Computed values

crystal	space group	system	lab value	method	remark	result
tetragonal Ga4CaSrI8	I-4	-	-	r2SCAN	-	net magnetization 0.00 μB/atom
pyrochlore V2Lu2O7	-	-	-	r2SCAN+DMFT at 600 K with no U on the anions	-	optical absorption edge of the insulator at α = 5 μm⁻¹ from dynamical mean-field theory 2.8 eV; DMFT solar absorptance of a 200 nm film 33 %; α(633 nm) from DMFT 1.2 per μm; R(633 nm) from DMFT 18 %
wolframite-type NbGaO4	-	-	NbGaO4 (C2): volume = 12.59 Å³/atom (diffraction)	r2SCAN	-	mean atomic volume 10.6 Å³/atom
orthorhombic ScSI	Pmmn	-	-	r2SCAN	-	enthalpy of formation -1.88 eV/atom
tetragonal Nb2InO6	P42/mnm	-	-	r2SCAN, with independent particles	-	film k at 248 nm 1.38; index of refraction of the film at 248 nm 2.71
monoclinic ZrSe2O6	P21/c	-	-	r2SCAN+rVV10	-	bulk modulus K 49 GPa
tetragonal TaScO4	I-4m2	-	-	r2SCAN	-	rigidity modulus 58 GPa; Young's modulus 157 GPa
orthorhombic Ac2Te3S2	Cmmm	-	-	r2SCAN	-	transport spin polarization (negative if minority spins dominate) 0.00 %; minimum plasma energy ħω_p over all directions 0.13 eV; largest plasma energy ħω_p along any direction 7.19 eV; ρλ product 23.0 10⁻¹⁶ Ω m²; ρλ along the best axis 15.2 10⁻¹⁶ Ω m²; rms electron velocity at the Fermi level 15.21 10⁵ m/s
orthorhombic NbTaCaO4	Pmc21	-	-	HSE06	-	calculated smallest valence-to-conduction band separation at the same k-point 2.47 eV
rhombohedral Sc2Tb2BaLi2Te6	R-3m	-	-	r2SCAN	-	bulk modulus K 49 GPa
rhombohedral AlSi4C4N	R3m	temperature: 300	-	r2SCAN	-	phonon thermal conductivity κph in the direction where it is highest, from the Boltzmann equation with r2SCAN at 300 K 332.36 W/m·K; lattice contribution to the thermal conductivity at 300 K (directional average, single isotope per element, r2SCAN + BTE) 305.40 W/m·K; fractional four-phonon contribution to the inverse lifetime of heat-carrying phonons at 300 K from Boltzmann transport theory at the r2SCAN level 1.3 %; phonon mean free path at which the normalized cumulative κL reaches 0.5 (BTE with r2SCAN, T = 300 K) 488.1 nm; phononic thermal conductivity κph parallel to the crystallographic a axis at 300 K from the BTE at the r2SCAN level 332.36 W/m·K; lattice thermal cond. κ_latt ∥ b (T = 300 K, r2SCAN, Boltzmann eq.) 332.36 W/m·K
LaAlTiSnO6	R3	-	-	r2SCANh	without LO-TO splitting	maximum zone-center phonon frequency (no LO-TO splitting) 805 cm^-1
V2WO8	P212121	-	-	r2SCAN+U	-	rigidity modulus 44 GPa; Young's modulus 96 GPa
orthorhombic Ni4ThDy	Pmmm	-	-	r2SCAN	-	intermediate-to-maximum principal plasma frequency ratio 0.94; solar absorptance αs (flat surface) 40 %; daylight transmittance at a film thickness of 10 nm 18 %; −Re(ε)/Im(ε) at a wavelength of 633 nm 0.02; R(633 nm) 59 %; reflectance difference between polarizations at 633 nm 1 points
rhombohedral RuBO3	R-3c	-	-	r2SCAN	-	mean atomic volume 9.2 Å³/atom
trigonal MgBr2	P-3m1	-	density = 3.72 g/cm³ (trigonal), cohesive energy = 3.12 eV per atom (heats of formation)	r2SCAN+rVV10	-	density ρ 3.85 g/cm³; cohesive energy 3.30 eV/atom
TcRu2RhB4	P-6m2	-	-	PBEsol	-	mean atomic volume 10.1 Å³/atom
rhombohedral InCrB2O6	R-3	-	-	r2SCAN+U	the magnetic order is undecided	net magnetization 0.30 μB/atom
rhombohedral Ga3Co8Fe4Si	R-3m	-	-	r2SCAN	-	bulk modulus K 213 GPa
monoclinic Ag2Ge2Sb2Se5S	Pc	-	-	r2SCAN	-	enthalpy of formation -0.22 eV/atom
Na2TaNbO4	Pmma	carriers: electrons, per-atom: 0.05	-	r2SCAN	-	r2SCAN superconducting transition temperature at a doping of 0.05 electrons per atom 22.4 K; superconducting Tc from an anisotropic r2SCAN calculation with 0.05 extra electrons/atom 23.2 K; EPC constant λ at an n-type doping level of 0.05 electrons/atom (r2SCAN) 2.02; Allen-Dynes logarithmic average frequency ωln for n-type doping of 0.05 carriers per atom, calculated with r2SCAN 9.7 meV
Mg2HfIr2Cu	P4/mmm	(001) surface	-	r2SCAN	-	workfunction 4.18 eV
rhombohedral AlNi4Si3	R3	-	-	r2SCAN	-	net magnetization 0.00 μB/atom
tetragonal AlGaFe4Ta2	P4/mmm	-	-	r2SCAN	-	enthalpy of formation -0.22 eV/atom
Hg2MoO4	C2/c	-	-	HSE06	-	mean atomic volume 18.0 Å³/atom
triclinic VHgO3	P-1	-	-	HSEsol	-	calculated smallest valence-to-conduction band separation at the same k-point 2.50 eV; density ρ 7.06 g/cm³; energy above the lowest-energy combination of other phases 27 meV atom⁻¹
tetragonal CuW3Ti	P4/nmm	-	-	r2SCAN	-	enthalpy of formation -0.09 eV/atom
cubic Hg	Im-3m	(321) surface plane	Hg (solid, R-3m): work function = 4.43 eV (polycrystal, 173 K)	r2SCAN	-	workfunction 4.33 eV
Al7Sn2GeSiSb7	P3m1	temperature: 300	-	HSE06	-	κL along c at 300 K (HSE06, phonon BTE) 30.65 W/m·K
monoclinic HfP2O7	P21/c	temperature: 300	-	self-consistent phonons (a learned potential corrected by r2SCAN, on DFT's structure as the potential relaxed it when warm)	-	lowest static mode wavenumber in the superlattice at 300 K from SCPH using an r2SCAN-corrected machine-learned force field 44 cm^-1; static ω of the softest cell-doubling phonon (T = 300 K, SCPH, r²SCAN-corrected ML potential) 44 cm^-1; static frequency of the lowest-lying zone-centre optic mode at 300 K by SCPH with an interatomic potential corrected to the r2SCAN level 59 cm^-1; degree of anharmonicity at 300 K with zero-point vibrations included (SCPH, ML potential corrected to r2SCAN) 0.20; volume at 300 K from SCPH with an r2SCAN-corrected machine-learned potential 14.32 Å³/atom; vibrational free energy at 300 K from SCPH with an r2SCAN-corrected potential 72.7 meV atom⁻¹
rhombohedral Ti3N	R-3c	(11-26) surface plane	-	r2SCAN	-	surface energy per unit area 2.40 J/m²
orthorhombic VCuTlCs2Te4	Pna21	-	-	HSE06	-	calculated smallest valence-to-conduction band separation at the same k-point 1.28 eV; calculated band-gap energy (incl. SOC) 1.26 eV